DFT results

TaVO5 [C2/m], under biaxial strain of +1% in the (001) plane / PET-OMat-S (machine-learned potential) / volume 17.0 A^3/atom; vs measured: unstrained TaVO5 (Pnma): volume 16.19 Å³/atom (diffraction)
InGaPAs [R3m] / DFT (PBE) / volume 25.1 A^3/atom
2H-SnS2 [P-3m1], under biaxial strain of +2% in the (0001) plane / PBEsol+D3(BJ) / wavenumber of the lowest-lying optical phonon at the Brillouin zone centre (negative if imaginary) 202.2 1/cm
KNaTa2O6 [P4/mmm], under biaxial strain of -2.4% in the (110) plane / rSCAN / calculated lowest direct bandgap 2.854 eV
ordered Al0.5Ga0.5As [Pmn2_1] / DFT (PBEsol) / volume 23.0 A^3/atom
CoCu5 [P4/mmm] / MACE-MPA-0 (machine-learned potential) / wavenumber of the lowest-lying optical phonon at the Brillouin zone centre (negative if imaginary) 84.20 1/cm
TeMoO6 [P4mm] / DFT (PBEsol) (remark: doubtful) / unit-cell edge length c 3.847 Å
AuBiAsCl [R3m] / DFT (PBEsol) / ΔHf -0.11 eV atom⁻¹
Cs4K2Mn2O5 [C2/m] / PBE+U / volume 25.2 A^3/atom
LiZn2InSe4 [I-42m], at 0.5 GPa / DFT (PBE) / volume 24.8 A^3/atom
AuIn2Sn2 [C2/c] / r2SCAN meta-GGA / volume 25.0 A^3/atom
YInAlN3 [P-3m1], P-3m1 order with 33% unlike pairs / DFT (PBE) / average high-frequency dielectric constant 8.465 / directionally averaged long-wavelength refractive index 2.909
cubic KNbO3 / SevenNet-0+D3(BJ) (machine-learned potential) (remark: without LO-TO splitting) / highest optical phonon frequency at Γ 470 1/cm; vs measured: highest zone-centre phonon 826 cm⁻¹ (cubic, 710 K, LO3 mode, IR reflectance)
ordered Ga0.125Al0.875N [P4/mmm] / DFT (PBEsol) (remark: doubtful) / hole effective mass mh* harmonically averaged over directions 0.595 m_0
Ni2AgAl2 [R-3m] / DFT (PBEsol) / volume 13.4 A^3/atom
B2 MgAg / SevenNet-l3i5 (machine-learned potential) / polycrystalline longitudinal sound velocity 3.683 km/s / isotropic aggregate VS 1.496 km/s / Debye temperature derived from elastic moduli 190.4 K
In8SeSTe6 [Cmm2] / DFT-LDA (remark: doubtful: it includes the strain energy of another functional's geometry) / ΔHf -0.28 eV atom⁻¹
ScPb2TaO6 [Pmm2], under biaxial strain of +1% in the (001) plane / DFT (PBEsol) / cell length a 4.053 Å / unit-cell parameter b 8.197 Å / unit-cell edge length c 4.122 Å / ρ 8.929 g/cm³ / mean nearest-neighbour distance 2.056 Å / shortest bond length from Sc to its first coordination sphere 1.985 Å
Hf2Ti3B2C3 [Cm] / PET-OMat-S (machine-learned potential) / bulk modulus B 210 GPa
In2GaAlN4 [Cm], [100] axis strained uniaxially by -0.75% / DFT (PBEsol) / cell length a 11.05 Å / unit-cell parameter b 3.325 Å / unit-cell edge length c 5.768 Å / ρ 6.079 g/cm³ / mean nearest-neighbour distance 1.960 Å / shortest bond length from Al to its first coordination sphere 1.858 Å
tiemannite (HgSe) / r2SCAN meta-GGA / volume 29.7 A^3/atom; vs measured: volume 28.15 Å³/atom (diffraction)
NaAg2Br2I [P3m1], under biaxial strain of +3% in the (11-20) plane / SevenNet-0 (machine-learned potential) / strain-induced change in total energy 1.004 meV per atom / mean biaxial stress (tension positive) 0.229 GPa
orthorhombic ZnSb [Pbca], +2% uniaxial deformation along [100], cell otherwise fixed / MACE-MPA-0+D3(BJ) (machine-learned potential) / strain-induced change in total energy 2.435 meV per atom / applied uniaxial stress (σ > 0 for tension) 1.592 GPa
Li2PtF6 [P4_2/mnm], under biaxial strain of +3% in the (001) plane / DFT (PBEsol) (remark: doubtful) / average electron effective mass 2.40 m_0